Calculated properties

Mg2SnSiN4 (I-42m) by HSE06 hybrid DFT -> calculated band gap 2.70 eV
ordered Mg0.5Zn0.5SiP2 (I-4, tetragonal) by r2SCAN meta-GGA -> E_f -0.45 eV per atom
AgAlBr4 (P-42c, tetragonal) by HSE06 hybrid DFT -> magnetic moment 0.00 μB/atom
Zn2Ni3O8 (C2/m, monoclinic) by r2SCAN+U -> density ρ 5.73 g/cm³, energy relative to the most stable decomposition products 81 meV atom⁻¹
SrMnBiF (P4/nmm) by r2SCAN meta-GGA -> E_f -1.92 eV per atom
PbTi2O6 (C2/m, monoclinic) by an independent-particle absorption spectrum (r2SCAN, shifted to HSE06's gap) -> calculated optical absorption edge minus bandgap 0.48 eV, refractive-index anisotropy at 589 nm 0.152, refractive index at 589 nm 2.51
LaGaOSe2 (Pca2_1, orthorhombic) by r2SCAN meta-GGA -> lattice contribution to the thermal conductivity at 300 K, maximized over direction (Boltzmann equation, r2SCAN functional) 5.24 W m⁻¹ K⁻¹
RbLiO (Pnma, orthorhombic) by rev-vdW-DF2 -> maximum zone-center phonon frequency without the nonanalytic correction 675 1/cm
SrMgNi(PO4)2 (P-1, triclinic) by r2SCAN+U -> mean atomic volume 11.7 A^3/atom
Bi4Al7CrO18 (P2) by HSE06 hybrid DFT -> calculated band gap 3.69 eV
Fe3Co (P4/mmm) by r2SCAN meta-GGA -> E_f -0.13 eV per atom
RuAsTe (P2_1/c, monoclinic) by G0W0 with spin-orbit coupling -> calculated band gap 1.32 eV
chalcopyrite CuInTe2 by r2SCAN+rVV10 -> bulk modulus 52 GPa [measured: bulk modulus = 45 GPa (at room temperature)]
Pt3S2 (R32) by r2SCAN meta-GGA -> magnetic moment 0.00 μB/atom
NaTi2O4 (Pnma) by r2SCAN meta-GGA -> mean atomic volume 10.4 A^3/atom [measured: volume = 10.51 Å³/atom (diffraction)]
SbTe2Se6 (C2/m) by r2SCAN+rVV10, with independent particles -> film extinction coefficient at 193 nm 1.97, thin-film refractive index (n) at λ = 193 nm 0.69
CuGe2As3 (Cc) by vdW-DF-cx -> density ρ 5.46 g/cm³, energy relative to the most stable decomposition products 22 meV atom⁻¹, density of states at the Fermi level 0.06 per eV per atom
WAs2 (C2/m, monoclinic) by r2SCAN meta-GGA -> calculated band gap 0.00 eV
Ba2MnTe3 (Pnma, orthorhombic) by r2SCAN meta-GGA -> mean free path above which phonons carry half of the heat at 300 K (Boltzmann transport, r²SCAN) 17.3 nm, τ_4ph⁻¹/τ_tot⁻¹ for heat-carrying modes (r2SCAN-BTE, T = 300 K) 9.5 %
CaPb3Te4 (R-3m), temperature: 600, bands: hse06, carriers: holes, doping: 19 by r2SCAN's bands fitted to HSE06's (with spin-orbit coupling) -> band gap used in the calculation (HSE06 with spin-orbit coupling) 0.51 eV
InTe3 (Cmcm) by r2SCAN+rVV10 -> bulk modulus 39 GPa
ZnGaSnSb3 (I-42d) by r2SCAN meta-GGA (remark: without spin-orbit coupling) -> calculated band gap 0.18 eV
Rb2GeSe3 (C2/m, monoclinic) by HSE06 hybrid DFT -> mean atomic volume 36.0 A^3/atom [measured: volume = 33.99 Å³/atom (diffraction)]
NbO(PO4) (Cc, monoclinic) by DD-r2SCANH with spin-orbit coupling -> calculated band gap 6.13 eV
Cs3MoF6 (Fm-3m, cubic), (111) surface plane by r2SCAN+U -> surface energy per unit area 0.25 J/m^2
Ba3Si2B6O16 (P-1, triclinic) by HSE06, with r2SCAN's spin-orbit correction -> calculated bandgap of the photodiode absorber 7.37 eV
CaCu5-type YCu5 by r2SCAN meta-GGA -> r2SCAN electron-phonon resistivity at 300 K in the lowest-resistivity direction, including any SOC correction 5.47 μΩ cm
Hf5Ge3 (P6_3/mcm, hexagonal) by r2SCAN meta-GGA -> color coordinate difference a* − b* -6.5
NbRh2 (Cmmm, orthorhombic) by r2SCAN meta-GGA -> lowest principal value of ρe-ph at 300 K from the r2SCAN functional 15.18 μΩ cm
CaMg4Zn (Pmma, orthorhombic), wavelength: 300, thickness: 10 by PBEsol, from the optical spectrum -> intraband plasma frequency 4.95 eV
InAlP2 (P-4m2) by r2SCAN meta-GGA -> E_f -0.55 eV per atom
Ga2SiTe (I-42d, tetragonal) by Boltzmann equation in r2SCAN -> off-diagonal share of the lattice thermal conductivity at 300 K from r2SCAN Boltzmann transport 0.86 %, κL,max/κL,min at 300 K (r2SCAN, BTE) 1.12, lattice thermal conductivity along the least conductive direction at 300 K (BTE, r2SCAN) 10.89 W m⁻¹ K⁻¹, average relative linewidth ⟨Γ/ω⟩ at 300 K from the r2SCAN phonon Boltzmann equation 0.58 %, average lattice thermal conductivity at 300 K (r2SCAN) 11.8 W m⁻¹ K⁻¹